compound & space group & case & experiment & theory & remark & calculated energy gap [eV] \\
\hline
AlI$_{3}$ (aluminum iodide) & P2$_{1}$/c & - & - & DFT (r2SCAN) & - & 3.61 \\
defect chalcopyrite CdIn2Te4 & I-4 & - & band gap 1.15 eV (293 K, indirect, unpolarized, optical absorption) & r2SCAN, corrected for spin-orbit coupling & - & 1.08 \\
CdCs$_{2}$Ge$_{3}$S$_{8}$ & P2$_{1}$2$_{1}$2$_{1}$ & - & band gap 3.38 eV (orthorhombic) & hybrid DFT (HSE06) & - & 3.59 \\
Ba2HgS5 & Pnma & on the r2SCAN+rVV10 structure & - & HLE17 & - & 2.26 \\
InAs (indium arsenide) & - & - & band gap 0.36 eV & vdW-DF3-opt2 & - & 0.00 \\
K2S & Fm-3m & - & - & revPBE+D3 & - & 2.66 \\
NdTe$_{2}$ (neodymium ditelluride) & P4/nmm & - & band gap 0.48 eV & HSE06+D3 & 4f levels left out & 0.00 \\
pyrite-type OsS2 & Pa-3 & on the r2SCAN structure & optical gap 2.0 eV (pyrite, polycrystal) & r2SCANh & - & 0.69 \\
TmFeO3 & Pnma & - & - & r2SCAN0 & 4f levels left out & 5.17 \\
orthorhombic yttrium fluoride & Pnma & - & - & BLYP & - & 7.54 \\
Ru-Ga compound RuGa$_{2}$ & Fddd & - & optical gap 0.85 eV (298 K) & DFT (r2SCAN) & - & 0.23 \\
perovskite praseodymium scandate & - & at the r2SCAN geometry & band gap 4.74 eV & r2SCAN0 & 4f levels left out & 7.23 \\